First-principles data

PBE gives monoclinic HfTi2GeO8 (space group P2/m) a theoretical lowest direct bandgap of 1.661 eV. PBE0@PBE gives monoclinic ordered Ga1.5Al0.5O3 (space group Cm) (6 GPa) a theoretical lowest direct bandgap of 5.519 eV. In the lab, Ga1.5Al0.5O3 (alloy, monoclinic beta, C2/m) shows a band gap of 5.15 eV (film, XPS energy loss onset). GW (G0W0@LDA) gives TiO2 (space group P42/nmc) a theoretical lowest direct bandgap of 3.926 eV. Measurements on TiO2 (anatase, I41/amd) find a smallest direct gap of 3.98 eV (experiment quoted from earlier work). PBE0@PBE gives tetragonal BaSrHf2O6 (space group P4/mmm) (+1.6% (110) biaxial strain) a theoretical lowest direct bandgap of 6.201 eV. LDA predicts that trigonal InAl2Sb3 (space group P3m1) has a theoretical lowest direct bandgap of 0.509 eV. LDA gives trigonal ordered Ge0.75Si0.25 (space group P3m1) a theoretical lowest direct bandgap of 0.211 eV. r²SCAN gives CdSnO3 (space group R32) (+3% biaxial strain in the (0001) plane, other dimensions held) a theoretical lowest direct bandgap of 1.096 eV. In experiments on unstrained CdSnO3 (Pnma), the band gap is 3.0 eV (powder). PBE predicts that orthorhombic La2YAl3O9 (space group Cmmm) (+2.4% (001) biaxial strain) has a theoretical lowest direct bandgap of 3.195 eV. PBE gives GeSi2O6 (space group C222) a theoretical lowest direct bandgap of 4.509 eV. PBE+D3 gives MgSO4 (space group Cmcm) a theoretical lowest direct bandgap of 5.603 eV. LDA gives α-silicon nitride (space group P31c) a theoretical lowest direct bandgap of 4.543 eV. Measurements on it find an optical gap of 5.6 eV (powder, diffuse reflectance edge). HSE06@PBE predicts that trigonal ordered In0.5Al0.5N (space group P3m1) (+0.75% strain applied along the [0001] axis) has a theoretical lowest direct bandgap of 2.016 eV. Experiment gives In0.5Al0.5N (alloy, wurtzite, P63mc) an optical gap of 2.56 eV (film, sputtered on sapphire, degenerate n-type 10^20-10^21 cm-3, Burstein-Moss shifted).